DFT results

* Ba7O2(O2)5 [I4mm]: evGW0 calculated band gap 3.16 eV
* NiS3 [Pnnm, No. 58]: r2SCAN+rVV10 theoretical density 3.91 g/cm³, cohesive energy Ec 3.84 eV/atom, density of states at the Fermi level 0.255 per eV per atom
* ZnCdPt2 [P4/mmm, No. 123]: DFT (r2SCAN) theoretical density 15.17 g/cm³, energy relative to competing phases -9 meV atom⁻¹, cohesive energy Ec 4.00 eV/atom, density of states at the Fermi level 0.23 per eV per atom
* Na2SiSe3 [P-1, No. 2]: DFT (r2SCAN) net magnetic moment μ 0.00 μB/atom
* Fe9Co3O16 [P-4m2, No. 115]: hybrid DFT (HSE06) HSE06 band gap 0.75 eV
* Co3MnY2 [P6/mmm, No. 191]: DFT (r2SCAN) theoretical density 6.35 g/cm³, cohesive energy Ec 4.28 eV/atom, density of states at the Fermi level 0.48 per eV per atom
* LiBr [R-3]: DFT (PBE) theoretical density 2.04 g/cm³, energy relative to competing phases 38 meV atom⁻¹, cohesive energy Ec 3.03 eV/atom [experiment: LiBr (Fm-3m): density = 3.47 g/cm³ (single crystal, 298 K), cohesive energy = 148.7 kcal/mol, or 3.224 eV per atom]
* Pt2Rh2Co [P4/mmm, No. 123]: DFT (r2SCAN) (remark: the magnetic order is undecided) net magnetic moment μ 0.00 μB/atom
* HgPdF6 [R-3]: hybrid DFT (HSE06) calculated band gap 3.67 eV
* Pb2MgF6 [P42/mnm]: hybrid DFT (HSE06) calculated lowest direct bandgap 5.51 eV, theoretical density 6.02 g/cm³, energy relative to competing phases 70 meV atom⁻¹
* HfPb2GeO6 [Fm-3m, No. 225]: DFT (r2SCAN) net magnetic moment μ 0.00 μB/atom
* lanthanum monochloride [R-3m, No. 166]: DFT (r2SCAN) modulus of rigidity 10 GPa, tensile modulus 24 GPa
* Ru2CeP2 [I4/mmm, No. 139]: DFT (r2SCAN) maximum on-site magnetic moment 0.71 μB, μ_0M_s 0.09 T, magnitude of the spin polarization at the Fermi level 30 %, energy of the lowest non-ferromagnetic order relative to the ferromagnetic state 2 meV per magnetic atom
* NpAsTe [P21/m]: DFT (r2SCAN) volume per atom 26.7 Å^3/atom
* magnesium hydroxide [Pna2_1, No. 33]: r2SCAN+D3 formation enthalpy -1.85 eV/atom [experiment: Mg(OH)2 (P-3m1): formation enthalpy = -924.8 kJ/mol, or -1.917 eV/atom (298.15 K, assessed experimental reference value)]
* Al8Fe4Hf [I4/mmm, No. 139]: DFT (r2SCAN) net magnetic moment μ 0.48 μB/atom
* SnCo2Fe2Ti3 [R-3m, No. 166], double counting: fixed, kelvin: 600: PBEsol+DMFT at 600 K with a fixed double counting, paramagnetic Eg (DMFT, paramagnetic) 0.0 eV, DMFT mass enhancement 1.8, γ_DMFT per f.u. 43.3 mJ/(mol K²), largest long-time local moment (z component, paramagnetic DMFT) 0.5 μB, maximum root-mean-square z component of the instantaneous local moment in DMFT 1.72 μB
* manganese metavanadate [P2_1/c, No. 14]: r2SCAN+U maximum on-site magnetic moment 3.91 μB, μ_0M_s 0.62 T, energy of the lowest non-ferromagnetic order relative to the ferromagnetic state 24 meV per magnetic atom
* cesium tetrabromomanganate(II) [Pnma, No. 62]: r2SCAN+rVV10 theoretical density 4.02 g/cm³, energy relative to competing phases 19 meV atom⁻¹, cohesive energy Ec 3.29 eV/atom [experiment: density = 3.92 g/cm³ (orthorhombic, X-ray density)]
* OsK2O2Br4 [I4/mmm, No. 139]: DFT (PBE) net magnetic moment μ 0.00 μB/atom
* TiFe2NiO6 [R3, No. 146]: hybrid DFT (HSE06) formation enthalpy -2.11 eV/atom
* calcium thioaluminate [I-4, No. 82]: HSEsol calculated band gap 5.06 eV [experiment: CaAl2S4 (Fddd): band gap = 4.63 eV (single crystal, 300 K, optical energy gap)]
* TaBiSr2O6 [I4/m, No. 87]: DFT (r2SCAN) volume per atom 14.8 Å^3/atom
* MnKCs2Cl6 [I4/mmm, No. 139]: r2SCAN+U+rVV10 (remark: the magnetic order is undecided) net magnetic moment μ 0.40 μB/atom